Simulation summary

## tetragonal AgGa2PSe2 (I-4m2)
DFT-r2SCAN results
volume: 23.2 Å³/atom

## Cu4Si (I4/m), +1% uniaxial strain along [110]
DFT-HSE06 results
volume: 12.0 Å³/atom

## trigonal Hf2SnSe6 (P-31m)
PET-OMat-S+D3(BJ) (machine-learned potential) results
volume: 24.9 Å³/atom

## orthorhombic ZrRh5 (Cmmm)
DFT-r2SCAN results
volume: 14.8 Å³/atom

## tetragonal ordered HfIn0.8Al0.2 (P4/mmm)
r2SCAN+SOC results
volume: 20.7 Å³/atom

## tetragonal CoIr2Pd2 (I4/mmm)
MACE-MPA-0 (machine-learned potential) results
volume: 14.1 Å³/atom

## trigonal Ca3Al3Ge2NbO14 (P321)
DFT-PBEsol results
volume: 12.1 Å³/atom

## monoclinic Ag3Cd2AsO6 (C2/m)
DFT-r2SCAN results
volume: 14.1 Å³/atom

## Pd2Cu2Sn (C2/m), +2% biaxial strain in the (001) plane
DFT-PBEsol results
volume: 14.6 Å³/atom

## tetragonal Ca2SnO4 (I4/mmm)
rigid-ion Morse (force field) results
volume: 13.7 Å³/atom
expt.: Ca2SnO4 (Pbam): volume 13.02 Å³/atom (diffraction)

## tetragonal CrNi6P (P4/mmm)
DFT-PBEsol results
volume: 10.5 Å³/atom

## tetragonal Na2BaSiSe4 (I-42m)
SG4 results
volume: 27.4 Å³/atom